Simulation summary

## Al4Ba [I4/mmm]
PET-OMat-S (machine-learned potential) results
mean atomic volume: 23.8 Å3/atom

## NbC [P6_3/mmc]
PW91 results
mean atomic volume: 13.1 Å3/atom
experimental value: NbC (Fm-3m): volume 11.16 Å³/atom (diffraction)

## BiNaO2 [P2_1/m]
PBE results
remark: doubtful
mean atomic volume: 19.2 Å3/atom
experimental value: BiNaO2 (C2/c): volume 15.60 Å³/atom (diffraction)

## MnCoLuO4 [R3m]
PET-OMat-S (machine-learned potential) results
mean atomic volume: 12.4 Å3/atom